Computed values

HSE06 run on Ca2HgI4 (R-3m), sheet, 1 layer finished: ionization potential = 6.42 eV
HSE06 run on monoclinic Ag4Cu (#15), (001) surface, slab thickness = 6.9 Å finished: computed band gap = 0.00 eV
r2SCAN+D3(BJ)-ATM run on monoclinic Zn3PBrI2 (#6), neutral Va_I defect (3-fold site), 28-atom supercell, referenced to the pure elements finished: formation energy = 3.44 eV
PBEsol run on rhombohedral Fe2CoNi4 (#160) (remark: without LO-TO splitting) finished: highest zone-center phonon = 309 cm-1
PBEsol run on LiC2HO2 (P-1), (010) surface, 4.7 Å film finished: electron affinity = 3.42 eV
r2SCAN run on tetragonal KNaCdSnS4 (#82), (100) surface, slab thickness = 10.5 Å finished: ionization potential = 6.32 eV
r2SCAN run on KTaO3 (Pm-3m) finished: lattice constant a = 3.996 Å [experimental value: a = 3.99 Å (perovskite, cubic perovskite cell)]
HSEsol run on NbS3-I (#2) finished: computed widest gap near the Fermi level = 1.052 eV, computed gap between filled and empty levels = 1.052 eV [experimental value: band gap = 1.0 eV (photoconduction edge)]
LDA run on monoclinic PoHgSe2 (#12) (remark: doubtful: the gap is so narrow that the bands may be inverted) finished: electron effective mass = 0.21 m_e
PBEsol0 run on monoclinic KH3Cu2Se2O10 (#12), neutral Va_Cu defect, 36-atom simulation cell (remark: doubtful) finished: computed widest gap near the Fermi level = 2.220 eV
HSE06 run on tetragonal Hf2NbCN2 (#107), (110) surface, slab thickness = 11.2 Å (remark: doubtful: it includes the strain energy of another functional's geometry) finished: surface energy = 1.52 J/m2
rMS-RPBEl run on trigonal Pd2Au7 (#162) finished: volume = 16.6 Å³/atom
r2SCAN+SOC run on orthorhombic TiWSi (#62), neutral Va_Ti defect, 24-atom supercell, referenced to the pure elements finished: formation energy = 3.76 eV
HISS run on rhombohedral GeSbTe3 (#148), two-dimensional crystal, 1 ML finished: ionization potential = 5.38 eV
HSE06 run on tetragonal CaYRh2 (#123) finished: computed band gap = 0.00 eV
PBEsol run on MnAu8Cu2, (110) surface slab, thickness: approx. 8 Å, indexing: ordered cell finished: magnetic moment = 0.39 μB/atom
HSE06 run on VCr4Al, (101) film, about 8 Å thick, with W for the outermost Cr finished: work function = 3.89 eV
HSE06 run on anti-Ruddlesden-Popper Sr4Sb2O finished: computed band gap = 1.56 eV
mBEEF run on monoclinic FeCr2Se4 (#12), (110) surface, slab thickness = 17.0 Å finished: magnetic moment = 1.14 μB/atom
PBEsol run on monoclinic ordered In0.8Al0.2N (#8) finished: shear modulus (Hill average) = 61.95 GPa, Young's modulus (Hill average) = 162.8 GPa, Poisson's ratio (Hill average) = 0.314, Vickers hardness (empirical estimate) = 9.354 GPa, longitudinal speed of sound in a polycrystal = 5.958 km/s, transverse speed of sound in a polycrystal = 3.100 km/s
PET-OMat-S (machine-learned potential) run on rhombohedral Na2Li2CaBi2 (#166), (11-20) surface, slab thickness = 12.3 Å finished: surface energy = 0.41 J/m2
HSE06 run on hexagonal Ba5Al5Si (#187), neutral Va_Ba defect (16-fold site), 44-atom simulation cell finished: density of states within about 0.4 eV of the Fermi level = 0.423 states/eV per atom
r2SCAN run on trigonal BaIrGeO6 (#149), (11-20) surface, slab thickness = 7.7 Å (remark: not the ground state; doubtful) finished: magnetic moment = 0.19 μB/atom
r2SCAN run on cubic TaNi7 (#225), neutral Va_Ni defect (next to 12 Ni), 32-atom simulation cell finished: mean outward shift of the defect site's first shell of neighbours = -0.015 Å, largest shift of a host atom = 0.015 Å
PBEsol run on BaSrRhO3 (C2/m), N substituting for O (site 2 of 3), 1 in 18 finished: substitution energy = 4.23 eV
HISS run on monoclinic ScGa2AlO6 (#15), (001) surface, slab thickness = 5.2 Å finished: computed smallest direct gap = 5.325 eV
r2SCAN+rVV10+SOC run on hexagonal Hf5Ge3 (#193), Nb_Hf defect (8-fold site), 1-in-20 replacement (remark: doubtful: it includes the strain energy of another functional's geometry) finished: substitution energy = -0.05 eV
GAM run on vysotskite (PdS) (#84), Li_Pd defect (site 3 of 3), 1-in-16 replacement finished: computed gap between filled and empty levels = 0.000 eV
HSE06 run on rhombohedral BaTiO3, H_O defect, 1-in-21 replacement finished: substitution energy = 4.55 eV
HSE06 run on trigonal Ca2MgS3 (#164), (10-10) surface, slab thickness = 10.1 Å finished: surface energy = 1.09 J/m2
r2SCAN run on trigonal Ti2AgAl3 (#156), (11-20) surface, slab thickness = 5.8 Å finished: surface energy = 1.37 J/m2
PBEsol run on tetragonal SrPd2ZnGa (#119), neutral Ga_i defect, 25-atom supercell, referenced to the pure elements finished: formation energy = 0.66 eV